First-principles data

crystal & space group & case & measured & method & remark & calculated band gap E$_{g}$ [eV] \\
\hline
orthorhombic BaLuAgSe$_{3}$ & Cmcm, orthorhombic & - & - & HSE06 & - & 2.05 \\
monoclinic Rh$_{2}$Pt$_{5}$ & C2/m, monoclinic & - & - & r2SCAN & - & 0.00 \\
C14 HfAl2 & P63/mmc & - & - & r2SCAN & - & 0.00 \\
tetragonal Hf$_{2}$TiO$_{6}$ & P4$_{2}$/mnm, tetragonal & - & - & HSE06 & - & 4.35 \\
Y3GaO & Cmcm & - & - & r2SCAN & - & 0.00 \\
TiO$_{2}$-II & Pbcn, orthorhombic & - & TiO2 (Pbcn): optical gap 3.18 eV (nanostructure, roughly, taken as an indirect gap, at an unstated temperature, by EELS and diffuse reflectance, on a nanocrystalline powder) & HSE06 & - & 4.20 \\
cubic Ti$_{2}$Co$_{6}$C & Fm$\bar{3}$m, cubic & - & - & r2SCAN & - & 0.00 \\
ilmenite-type ZnMnO$_{3}$ & - & - & - & HSE06 & - & 3.39 \\
layered hexagonal MgMoN$_{2}$ & - & - & - & DD-r2SCANH with spin-orbit coupling & - & 1.24 \\
cubic ReTeSe & F$\bar{4}$3m, cubic & - & - & HSE06 & - & 0.63 \\
Fe4Si & I4/m & no spin & - & r2SCAN & - & 0.00 \\
orthorhombic BaSrAuN & Cmcm, orthorhombic & - & - & HSE06 & - & 0.13 \\
Y3GeTe2 & Immm & - & - & r2SCAN+rVV10 & - & 0.00 \\
CaAg2(CO3)2 & R-3 & - & - & optB86b-vdW & - & 1.49 \\
cubic AuCdSn & F$\bar{4}$3m, cubic & - & - & r2SCAN & - & 0.00 \\
Zn3WN4 & Pmn21 & - & band gap 4.0 eV (powder, diffuse reflectance) & an optimally tuned hybrid with spin-orbit coupling & - & 3.87 \\
monoclinic Y$_{2}$FeCrO$_{6}$ & P2$_{1}$/c, monoclinic & - & - & HSE06 & - & 3.47 \\
orthorhombic Sr$_{2}$BiVO$_{6}$ & Cmc2$_{1}$, orthorhombic & - & - & r2SCAN+U & - & 3.37 \\
wolframite InTaO4 & P2/c & - & - & DD-RSH-CAM with spin-orbit coupling & - & 6.50 \\
zinc-blende BeTe & - & - & band gap 2.8 eV (indirect) & r2SCAN & - & 2.38 \\
DyInO3 & Pnma & - & - & HSE06 & 4f levels left out & 4.26 \\
cubic NaAu$_{3}$O$_{4}$ & Pm$\bar{3}$n, cubic & - & - & r2SCANh & - & 0.00 \\
MnVO4 & Cmcm & - & - & HSE06 & - & 2.59 \\
tetragonal YIr$_{2}$B$_{2}$C & I4/mmm, tetragonal & - & - & r2SCAN & - & 0.00 \\